[PBE+D3(BJ)] AuBr [P42/ncm]: lattice constant a = 4.206 Å, lattice constant c = 12.34 Å, density = 8.423 g/cm³, mean distance to the nearest neighbour = 2.485 Å, shortest distance from Br to its first shell of neighbours = 2.485 Å, longest distance from Br to its first shell of neighbours = 2.485 Å; vs experimental value: a = 4.296, c = 12.146 Å (diffraction); AuBr (phase not stated): density = 7.9 g/cm³
[DFT (PBEsol)] NaSrTa2O6 [Cmmm], -1% biaxial strain in the (001) plane: volume = 12 Å³/atom
[DFT (PBE)] Ni: density of states at the Fermi level = 1.679 states/eV per atom, mean Fermi velocity = 2.941 10⁵ m/s, spin polarisation near the Fermi level = -79.16 %, shear modulus (Hill average) = 97.44 GPa, Young's modulus (Hill average) = 251.3 GPa, elastic constant C11 = 281.4 GPa; vs experimental value: shear modulus = 76 GPa (typical value), Young's modulus = 210 GPa (298 K), C11 = 247 GPa (cubic, single crystal, 298 K)
[PET-OMat-S (machine-learned potential)] trigonal CoPt2Ni [P3m1, trigonal]: volume = 14 Å³/atom
[DFT (PBE)] cubic Mn2Pt3C [P4_332, cubic]: largest spin moment on one atom = 3.600 μB
[MACE-MPA-0 (machine-learned potential)] tetragonal TiTa [P4/mmm, tetragonal] (remark: without LO-TO splitting): highest zone-center phonon frequency = 116 cm-1
[RPBE] hexagonal ordered Ta0.5Nb0.5C [P-6, hexagonal], at 5 GPa: volume = 12 Å³/atom
[DFT (r2SCAN)] monoclinic MgYGaSnN4 [Pm, monoclinic]: mean electron effective mass = 0.19 m_e
[BLYP] CaSrZr2O6 [P4/mmm]: theoretical band gap = 3.3 eV
[PET-MAD-S 1.6 (machine-learned potential)] rock-salt RbCl [Fm-3m, cubic], +1.5% biaxial strain in the (001) plane: energy relative to the unstrained cell = 2.126 meV/atom, mean in-plane stress, positive in tension = 0.593 GPa
[DFT (PBE)] cubic La2NiSnO6 [Fm-3m, cubic], at 10 GPa: theoretical band gap = 0.3 eV
[MEAM (force field)] tetragonal Pd3Fe [I4/mmm, tetragonal] (remark: without LO-TO splitting): highest zone-center phonon frequency = 195 cm-1